Computed values

AgPaV$_2$O$_8$ (P-3m1)
functional: r²SCAN
theoretical VBM–CBM gap: 2.70 eV

vanadium pentoxide (C2/m)
functional: HSE
theoretical VBM–CBM gap: 3.14 eV
lab value: V2O5 (Pmmn): optical gap 2.31 eV (powder, diffuse reflectance)

KGdHgTe3 (Cmcm)
functional: HSE
theoretical VBM–CBM gap: 1.64 eV

TlV(SO$_4$)$_2$ (R-3)
functional: r2SCAN+U
theoretical VBM–CBM gap: 1.65 eV

Ca2CoPdN (P4/mmm)
functional: HSE
theoretical VBM–CBM gap: 0.00 eV

LaCo2PaO6 (R-3)
functional: r2SCAN+U
theoretical VBM–CBM gap: 2.95 eV

strontium tellurate (I4$_1$/a)
functional: HSE
theoretical VBM–CBM gap: 4.34 eV

LiTlMoO4 (Cm)
functional: r²SCAN
theoretical VBM–CBM gap: 3.94 eV